First-principles data

crystal & space group & expt. & method & cell volume per atom [Å3/atom] \\
\hline
Ba2RhZn4 & I4/mmm & - & r²SCAN & 28.6 \\
Cu7Ag & Fmmm & - & r²SCAN & 12.2 \\
TlNiMo2O8 & P-3m1 & - & r²SCAN+U & 15.4 \\
NbRh5In4 & P4/mmm, #123 & - & r²SCAN & 16.3 \\
Fr2Mn3Cl8 & C2/m, #12 & - & r²SCAN+U+rVV10 & 30.9 \\
Y4IrPd3 & P4/mmm, #123 & - & r²SCAN & 21.0 \\
Cs3MgF5 & I4/mcm, #140 & - & r²SCAN & 22.3 \\
ZrGa2Al & P4/mmm, #123 & - & r²SCAN & 17.0 \\
SrGa2Si2O8 feldspar & - & volume = 13.97 Å³/atom (diffraction) & r²SCAN & 14.1 \\
EuY2TaO7 & Cmcm, #63 & - & r²SCAN & 13.4 \\
C11H12N2O9 & P-1, #2 & - & r²SCAN+rVV10 & 8.9 \\
LaPd2Si & Cmcm, #63 & - & r²SCAN & 19.5 \\
LaGaAl & Pnma, #62 & - & r²SCAN & 23.5 \\
La2Y3Ag3 & Immm, #71 & - & r²SCAN & 27.1 \\
Ba2Pt2Sn & C2/c, #15 & - & r²SCAN & 27.5 \\
La2PdO5 & I4/m, #87 & - & r²SCAN & 15.1 \\